DFT results

Task: estimate the BLYP result for Mg2CdZn3Se6 [P3m1].
Answer: enthalpy of formation -1.00 eV atom⁻¹

Task: estimate the vdW-DF-cx result for ScInY₂N₄ (scandium indium yttrium nitride) [C2/m, #12] (remark: doubtful: it includes the strain energy of another functional's geometry).
Answer: enthalpy of formation -1.69 eV atom⁻¹

As measured, LaS2 (phase not stated) has a formation enthalpy of -156.7 kcal/mol, or -2.265 eV/atom (298 K).
Q: What does DFT-PBEsol give for LaS2 [Immm]?
A: The enthalpy of formation is -1.87 eV atom⁻¹.

Task: estimate the DFT-PBEsol result for LaCN₂Cl [P2₁/m, #11].
Answer: enthalpy of formation -1.31 eV atom⁻¹

Q: What does optB86b-vdW give for CdZn4SSe4 [R3m] (remark: doubtful: it includes the strain energy of another functional's geometry)?
A: The enthalpy of formation is -0.67 eV atom⁻¹.

Task: estimate the rVV10 result for ZrW₂SSe₅ [Cm, #8].
Answer: enthalpy of formation -0.68 eV atom⁻¹

Experimentally, TiO (cubic, Fm-3m) has a formation enthalpy of -519.7 kJ/mol (298 K).
Task: estimate the MACE-MPA-0 (machine-learned potential) result for TiO (titanium oxide) [P6̄m2, #187].
Answer: enthalpy of formation -2.45 eV atom⁻¹

Q: What does DFT-r2SCAN give for InGaAl₂P₂Sb₂ [P2, #3]?
A: The enthalpy of formation is -0.34 eV atom⁻¹.

Task: estimate the DFT-r2SCAN result for Na₄Ag₂BrCl₅ [Cmmm, #65].
Answer: enthalpy of formation -1.59 eV atom⁻¹

Q: What does DFT-HSE06 give for intermetallic HfSc₃Ni₂ [Fmm2, #42]?
A: The enthalpy of formation is -0.25 eV atom⁻¹.

Task: estimate the PET-OMat-S (machine-learned potential) result for LaCu3 [R-3m].
Answer: enthalpy of formation -0.16 eV atom⁻¹

Q: What does r²SCAN+SOC give for Li₂CuBiS₄ (lithium copper bismuth sulfide) [I4̄2m, #121]?
A: The enthalpy of formation is -0.64 eV atom⁻¹.

Q: What does DFT-r2SCAN give for Ta₄CoSi (tantalum cobalt silicide) [I422, #97]?
A: The enthalpy of formation is -0.43 eV atom⁻¹.

Q: What does DFT-HSE06 give for Pd4Au4Ge [I4/mmm]?
A: The enthalpy of formation is -0.18 eV atom⁻¹.

Task: estimate the DFT-r2SCAN result for CsK2AgO2 [I4/mmm].
Answer: enthalpy of formation -1.08 eV atom⁻¹

Task: estimate the BEEF-vdW result for ZrSn₂S₅Se [P3m1, #156] (remark: doubtful: it relaxed to a cell whose proportions differ from the given one's by over 8%).
Answer: enthalpy of formation -0.79 eV atom⁻¹

Q: What does r²SCAN+D3(BJ) give for ordered ZrTe₁.₇₅Se₀.₂₅ [P3m1, #156]?
A: The enthalpy of formation is -1.12 eV atom⁻¹.

Q: What does DFT (LDA) give for intermetallic Zr₃Au₂Cd [P4/mmm, #123]?
A: The enthalpy of formation is -0.44 eV atom⁻¹.

In experiments on SiO2 (phase not stated), the formation enthalpy is -911 kJ/mol.
Q: What does DFT-PBEsol give for SiO2 [Pna21]?
A: The enthalpy of formation is -2.89 eV atom⁻¹.

Task: estimate the DFT-r2SCAN result for PdSnTe (palladium tin telluride) [F4̄3m, #216].
Answer: enthalpy of formation -0.29 eV atom⁻¹

Q: What does DFT-PBEsol give for ordered Zn₀.₇₅Cd₀.₂₅O [P4̄3m, #215]?
A: The enthalpy of formation is -1.34 eV atom⁻¹.

In the lab, Ti2N (P42/mnm) shows a formation enthalpy of -1.373 eV/atom (handbook value quoted as experimental).
Q: What does DFT-r2SCAN give for Ti₂N (titanium nitride) [R3̄m, #166]?
A: The enthalpy of formation is -1.38 eV atom⁻¹.

Task: estimate the DFT-PBEsol result for Ca3Al2Te6 [R3].
Answer: enthalpy of formation -0.85 eV atom⁻¹

Q: What does r²SCAN+SOC give for InGa5As5Sb [P3m1]?
A: The enthalpy of formation is -0.36 eV atom⁻¹.

Task: estimate the DFT-PBEsol result for KNaIn₂I₃Br [Pm, #6].
Answer: enthalpy of formation -1.05 eV atom⁻¹

Q: What does DFT-r2SCAN give for Ag2ZnGeS3Se [Cm]?
A: The enthalpy of formation is -0.45 eV atom⁻¹.

Q: What does r²SCAN+rVV10 give for PbVO₂H [P4/mmm, #123] (remark: not the ground state)?
A: The enthalpy of formation is -1.45 eV atom⁻¹.

Task: estimate the DFT-r2SCAN result for K₃Sc₃SeS₂Te₃ [Cm, #8].
Answer: enthalpy of formation -1.71 eV atom⁻¹

Q: What does DFT-HSE06 give for intermetallic Ca₆Ni₂PdIn₃ [Cmmm, #65]?
A: The enthalpy of formation is -0.31 eV atom⁻¹.

Task: estimate the MACE-MPA-0 (machine-learned potential) result for intermetallic YZrIr₂Al [I4̄m2, #119].
Answer: enthalpy of formation -0.84 eV atom⁻¹

Q: What does PBEsol+D3(BJ) give for Ag8In [I4/mmm] (remark: doubtful: it includes the strain energy of another functional's geometry)?
A: The enthalpy of formation is 0.00 eV atom⁻¹.

Task: estimate the DFT-HSE06 result for SrZrP₂O₈ [C2/m, #12].
Answer: enthalpy of formation -2.96 eV atom⁻¹